monoclinic MoVTa$_2$P$_4$ in Pm, under uniaxial strain of +1% in the [010] direction; PET-OMAD-S (machine-learned potential); volume 15 Å³/atom
orthorhombic ordered Ge$_{0.5}$Si$_{0.5}$O$_2$ in C222$_1$; GGA-PBE; volume 15 Å³/atom
TiHfCN in Cm, -1.5% uniaxial strain along [010]; GGA-PBEsol; volume 11 Å³/atom
orthorhombic NbTiGeSi$_3$ in C222; GGA-PBEsol; volume 14 Å³/atom
orthorhombic TiSnN$_2$ in Ima2; PET-OMAD-S (machine-learned potential); volume 15 Å³/atom
monoclinic SnFe$_3$K$_2$F$_{12}$ in C2/m; PBE+U; volume 17 Å³/atom
orthorhombic disilicon dinitride oxide (Si$_2$N$_2$O) in Cmc2$_1$, ε$_{biax}$ = +1.2% in the (001) plane; GGA-PBEsol; volume 12 Å³/atom; vs measured: unstrained Si2N2O (Cmc21): volume = 11.81 Å³/atom (diffraction)
cubic perovskite barium titanate; RPBE; volume 13 Å³/atom; vs measured: volume = 13.14 Å³/atom (298 K, diffraction)
trigonal Ni$_2$Ru$_2$SiGe in P3m1, under an applied pressure of 2.5 GPa; GGA-PBEsol; volume 12 Å³/atom
rhombohedral Nb$_3$Ti$_4$ZrN$_8$ in R3m, under uniaxial strain of +3% in the [0001] direction; LDA; volume 10 Å³/atom
orthorhombic GeSiCSn in Pmm2, under an applied pressure of 12 GPa; rev-vdW-DF2; volume 17 Å³/atom
orthorhombic ZnCu$_3$O$_4$ in Imm2; GGA-PBE; volume 11 Å³/atom
tetragonal lead iron tantalate (Pb$_2$FeTaO$_6$) in P4/mmm, ε$_{biax}$ = -1% in the (100) plane; GGA-PBE; volume 13 Å³/atom
monoclinic Mo$_2$WAl in P2/m; PET-OMat-S (machine-learned potential); volume 16 Å³/atom
tetragonal tungsten triselenide (WSe$_3$) in P-42$_1$m; PBE+D3(BJ); volume 29 Å³/atom
Na3As-type lithium phosphide; revPBE+D3(BJ); volume 13 Å³/atom; vs measured: volume = 14.63 Å³/atom (167 K, diffraction)